Computed values

[PET-MAD-S 1.6 (machine-learned potential)] NbMoAs₂ (space group Imm2), 1/1 SL: formation enthalpy = -0.5 eV atom⁻¹
[r2SCAN] Zr2Fe7 (space group C2/m) (remark: doubtful: it includes the strain energy of another functional's geometry): formation enthalpy = -0.1 eV atom⁻¹
[r2SCAN] wolframite-type InVO₄ (space group P2/c): formation enthalpy = -2.3 eV atom⁻¹
[PBEsol] C15 TiCo₂ (space group Fd-3m): formation enthalpy = -0.3 eV atom⁻¹
[PBEsol] Mo6AlPt (space group P-4m2), 2 + 2 superlattice: formation enthalpy = -0.2 eV atom⁻¹
[PET-MAD-S 1.6+D3(BJ) (machine-learned potential)] KRbCu2C4 (space group P4/mmm), 2 + 2 superlattice: formation enthalpy = 0.2 eV atom⁻¹
[PET-MAD-S 1.6 (machine-learned potential)] Sc2Ag2Cu2InGa (space group P-4m2), 2 + 2 superlattice: formation enthalpy = -0.3 eV atom⁻¹
[r2SCAN] Sc2MnFeCoAl (space group P21/m), 1 + 1 superlattice (remark: doubtful: it includes the strain energy of another functional's geometry): formation enthalpy = -0.2 eV atom⁻¹
[HSE06] LaYIr₂AlGa₂ (space group Cm), 1/1 SL (remark: doubtful: it includes the strain energy of another functional's geometry): formation enthalpy = -0.9 eV atom⁻¹
[PBEsol] AuRhS2 (space group P2/c): formation enthalpy = -0.4 eV atom⁻¹
[r2SCAN] PdPtSi (space group P4/nmm): formation enthalpy = -0.7 eV atom⁻¹
[PBEsol] MoSi2-type Ti₂Zn (space group I4/mmm): formation enthalpy = -0.2 eV atom⁻¹
[r2SCAN+rVV10] TaMoS₃Se (space group Pmc2₁): formation enthalpy = -1.1 eV atom⁻¹
[PBEsol] HgCdSTe (space group R3m): formation enthalpy = -0.3 eV atom⁻¹
[HSE06] SrCaIr2O6 (space group Amm2), 1 + 1 superlattice: formation enthalpy = -1.6 eV atom⁻¹
[PET-OMAD-S (machine-learned potential)] Ru₃Ir (space group P6₃/mmc): formation enthalpy = 0.0 eV atom⁻¹
[PET-OMat-S (machine-learned potential)] Ti₂Ni₂SiGe (space group P2₁/m), 2/2 SL: formation enthalpy = -0.7 eV atom⁻¹
[OFR2] CsK₂Au₃As₂ (space group R-3m) (remark: doubtful: it includes the strain energy of another functional's geometry): formation enthalpy = -0.5 eV atom⁻¹
[LDA] CrFe2Ru (space group I-4m2) (remark: doubtful: it includes the strain energy of another functional's geometry): formation enthalpy = 0.0 eV atom⁻¹
[PBEsol] CoNiCuSn (space group Pm), 2/2 SL: formation enthalpy = -0.1 eV atom⁻¹
[PBEsol] IrGa (space group Pnma): formation enthalpy = -0.3 eV atom⁻¹ [lab value: IrGa (Pm-3m): formation enthalpy = -86.6 kJ/mol (298 K, direct synthesis calorimetry)]
[HSE06] BaCaMg₄Sb₄ (space group Cmmm), 1/1 SL: formation enthalpy = -0.8 eV atom⁻¹
[PBEsol] rhombohedral MoB₂: formation enthalpy = -0.5 eV atom⁻¹ [lab value: MoB2 (phase not stated): formation enthalpy = -23 kcal/mol (298 K)]
[PET-OMat-S (machine-learned potential)] Ir₂SnGe (space group P-3m1), 4/4 SL: formation enthalpy = -0.2 eV atom⁻¹
[PET-OMAD-S (machine-learned potential)] Hf2IrPdSi2 (space group P21/c), 2 + 2 superlattice: formation enthalpy = -1.1 eV atom⁻¹
[r2SCAN] La₄Pd₄CuAg (space group Pmmm), 1/1 SL: formation enthalpy = -0.7 eV atom⁻¹
[optB88-vdW] LuAgTe2 (space group P-3m1) (remark: doubtful: it includes the strain energy of another functional's geometry): formation enthalpy = -0.8 eV atom⁻¹
[LDA] CsKTlGaPb₂ (space group Pmm2), 1/1 SL (remark: doubtful: it includes the strain energy of another functional's geometry): formation enthalpy = -0.2 eV atom⁻¹
[r2SCAN] Hf2Ru2SiGe (space group P-6m2), 1 + 1 superlattice: formation enthalpy = -0.6 eV atom⁻¹
[r2SCAN] LaAlY₂Ag₄ (space group P4/mmm), 1/1 SL: formation enthalpy = -0.2 eV atom⁻¹
[revTPSS] LaNiSnSi (space group Cmcm) (remark: doubtful: it includes the strain energy of another functional's geometry): formation enthalpy = -0.8 eV atom⁻¹
[r2SCAN] Nb3Ta2Mo2 (space group R-3m): formation enthalpy = -0.1 eV atom⁻¹